GaS [#160], +2.4% uniaxial strain along [0001] | PBEsol+D3(BJ) | cell volume per atom: 20.9 A^3/atom; vs experimental value: unstrained GaS (P63/mmc): volume 21.57 Å³/atom (diffraction)
face-centered cubic Co | PBEsol | cell volume per atom: 10.5 A^3/atom; vs experimental value: volume 11.13 Å³/atom (291 K, diffraction)
AuZn₃ [#221] | PET-OMAD-S (machine-learned potential) | cell volume per atom: 14.5 A^3/atom; vs experimental value: AuZn3 (Pm-3n): volume 15.43 Å³/atom (diffraction)
TaAsCl [P63mc] | PBE+D3(BJ) | cell volume per atom: 19.6 A^3/atom